## r-BN (space group R3m, rhombohedral), sheet, number of layers: 2
r2SCAN+rVV10 results
remark: doubtful
CBM depth below vacuum: 1.02 eV
experiment: BN (cubic, F-43m): electron affinity = -0.3 eV

## HfZr2TiO8 (space group I-4)
DFT-r2SCAN results
average electron effective mass: 2.75 m₀

## ordered Mg0.5Zn0.5O (space group R3m, rhombohedral), O_i^0, 28-site supercell, all Δμ = 0 relative to the elemental phases
DFT-PBEsol results
formation enthalpy: 1.42 eV

## La4Ag8MgIn3 (space group Pm-3m, cubic)
DFT-PBE results
bulk elastic modulus: 62 GPa

## ordered In0.5Ga0.5Se (space group P-6m2, hexagonal), Pb_In, Pb doping level: 25%
r2SCAN+D3(BJ) results
average nearest-neighbor distance at the 4-coordinate dopant site: 2.945 Å
ΔV_atom/V_atom: -0.654 %

## PdAs2, (001) film, about 9 Å thick, with P for the outermost As
DFT-PBEsol results
mean nearest-neighbor separation: 2.329 Å
thickness d from the bottommost to the topmost atom: 5.906 Å
nearest-neighbour separation between a substitutional atom and the host film: 2.280 Å

## ordered In0.5Ga0.5S0.25Se0.75 (space group P3m1, trigonal), Pb_In (next to 1 Ga and 3 S), Pb doping level: 12.5%
HSE03 results
remark: doubtful
total spin magnetic moment of the cell: 0.500 μ_B
maximum site-projected spin moment: 0.077 μ_B

## ilmenite-type ZnSnO3 (space group R-3), Cu substituting for Zn, 25% Cu
PW91 results
calculated largest Eg near the Fermi energy: 0.447 eV
calculated E_gap (HOMO-LUMO): 0.000 eV
experiment: undoped ZnSnO3 (R-3): optical gap = 3.7 eV (at an unstated temperature, by optical absorption)

## PtSeTe (space group P3m1, trigonal), P_Se, P doping level: 16.7%
LDA+SOC results
near-Fermi-level density of states (DOS, window half-width ≈ 0.4 eV): 0.307 states/eV per atom

## InGaAl2N4 (space group Pm), C substituting for N (next to 3 Al and 1 Ga), 12.5% C
DFT-PBE results
total spin magnetic moment of the cell: 0.912 μ_B
maximum site-projected spin moment: 0.316 μ_B

## ordered W0.5Mo0.5O3 (space group P4/nmm, tetragonal), Vac_O^0 (next to 1 W), simulation box of 32 atoms
DFT-PBE results
remark: doubtful
total spin magnetic moment of the cell: 0.129 μ_B
maximum site-projected spin moment: 0.034 μ_B

## PbGeO3 (space group R-3c, rhombohedral)
PBEsol+D3 results
calculated E_gap (HOMO-LUMO): 0.000 eV

## BP (space group Imm2), Ge substituting for P, under -1.2% of biaxial strain in the (110) plane, 1 in 16
PET-OMAD-S (machine-learned potential) results
substitution energy E_sub: 1.84 eV

## InSbSeTe2 (space group R3m, rhombohedral), sheet, number of layers: 3
MACE-MPA-0+D3(BJ) (machine-learned potential) results
cleaving energy: 0.47 J/m^2

## InGaAlAs3 (space group Pm, monoclinic)
PET-OMat-S (machine-learned potential) results
bulk elastic modulus: 57 GPa

## ordered ZnGa0.5Al1.5O4 (space group R-3m, rhombohedral), Vac_O^0 (next to 3 Al and 1 Zn), simulation box of 28 atoms
r2SCAN+rVV10 results
calculated largest Eg near the Fermi energy: 2.616 eV
calculated E_gap (HOMO-LUMO): 2.616 eV

## TiMoCN (space group P3m1, trigonal)
DFT-PBEsol results
near-Fermi-level density of states (DOS, window half-width ≈ 0.4 eV): 0.359 states/eV per atom

## ordered Sn0.5Ge0.5Si2N4 (space group Pm, monoclinic), Vac_N^0 (site 3 of 8), simulation box of 28 atoms
PBE+D3 results
remark: doubtful
total spin magnetic moment of the cell: 0.494 μ_B
maximum site-projected spin moment: 0.063 μ_B

## (010) ordered Ta0.5Nb0.5C surface (space group R-3m, rhombohedral), 6.3 Å slab
DFT-PBEsol results
WF: 4.19 eV

## gamma-GaSe, sheet, number of layers: 3
r2SCAN+D3(BJ) results
calculated energy band gap: 1.85 eV
experiment: GaSe (R3m): band gap = 3.0 eV (film, doped, 2 layers, 77 K, Scanning tunnelling spectroscopy)

## SiPb (space group P63mc), (10-10) surface, 3.8 Å film
DFT-PBE results
ionization energy: 4.71 eV

## Si6C5Ge (space group Pmm2, orthorhombic), Ga_Si (site 1 of 4), 1 out of 24
DFT-PBEsol results
substitution energy E_sub: 0.68 eV

## (110) ScTaMnCo surface (space group P4mm, tetragonal), 6.5 Å slab
DFT-r2SCAN results
remark: doubtful
surface energy per unit area: 2.53 J/m^2

## Zr2Ta5C7 (space group P-1), W substituting for Ta (site 1 of 3), 1 in 10
DFT-PBEsol results
near-Fermi-level density of states (DOS, window half-width ≈ 0.4 eV): 0.301 states/eV per atom

## ordered Sc0.75Al0.25N (space group Pm-3m, cubic), O_i^0, 32-site supercell, all Δμ = 0 relative to the elemental phases
DFT-PBEsol results
formation enthalpy: 0.96 eV

## HfSnSi2O8 (space group I-4m2, tetragonal)
DFT-PBE results
bulk elastic modulus: 198 GPa

## (010) Ta2O5 surface (space group Pmmn, orthorhombic), 6.5 Å slab
HSE06@PBE results
CBM depth below vacuum: 3.01 eV
experiment: Ta2O5 (phase not stated): electron affinity = 3.3 eV

## NbSnS2Se2 (space group Cm, monoclinic), sheet, number of layers: 2
PBE+D3(BJ) results
mean nearest-neighbor separation: 2.528 Å
thickness d from the bottommost to the topmost atom: 8.958 Å
average interlayer spacing: 5.786 Å

## rock-salt RbF (space group Fm-3m), (001) surface, 17.2 Å film
DFT-HSE06 results
calculated lowest direct band-gap energy E_dir: 6.538 eV
experiment: bulk RbF (Fm-3m): band gap = 10.3 eV

## ordered Mg0.5Zn0.5Te (space group R3m, rhombohedral), Ga_Zn (site 1 of 2), 1 out of 8
DFT-r2SCAN results
substitution energy E_sub: 1.21 eV

## (0001) CoNi2 surface (space group P-3m1, trigonal), 18.0 Å slab
DFT (LDA) results
remark: doubtful: it includes the strain energy of another functional's geometry
surface energy per unit area: 2.44 J/m^2

## alpha-quartz GeO2 (space group P3_221, trigonal)
mBJ results
average electron effective mass: 0.53 m₀